At the HSE06@PBE level, GeF₂ [P2₁2₁2₁] (-0.5% (100) biaxial strain) shows a theoretical direct gap Eg,dir of 5.598 eV.
According to HSE06@PBE, rock-salt CsBr [Fm3̄m] has a theoretical band gap of 5.56 eV. Experimentally, CsBr (Pm-3m) has a band gap of 7.3 eV.
According to TPSS, MoPdGe [P4/nmm] has a density of states within about 0.2 eV of the Fermi energy of 0.632 states/eV per atom.
At the MACE-MPA-0 (machine-learned potential) level, CoIr₂NiSi₄ [Pm] shows a Voigt–Reuss–Hill shear modulus of 87.16 GPa, a Young's modulus (Voigt–Reuss–Hill average) of 226.1 GPa, a ν_VRH of 0.297, a vL (polycrystal) of 5.608 km s⁻¹, a polycrystalline shear wave velocity of 3.014 km s⁻¹ and a Debye temperature derived from elastic moduli of 422.9 K.
According to r2SCAN+D3(BJ), Al4As3P [P-43m] has a theoretical band gap of 1.67 eV.
At the PET-OMAD-S (machine-learned potential) level, SnGa₄Se₇ [Pc] (+0.5% strain applied along the [001] axis) shows a mean atomic volume of 26.3 Å^3/atom. In the lab, unstrained SnGa4Se7 (Pc) shows a volume of 26.25 Å³/atom (293 K, diffraction).
At the LDA level, La₂TiRuO₆ [P4/mmm] shows a mean atomic volume of 11.7 Å^3/atom.
At the RPBE level, Cu₃Ga [Pmmm] (remark: doubtful: it includes the strain energy of another functional's geometry) shows a heat of formation of -0.01 eV per atom.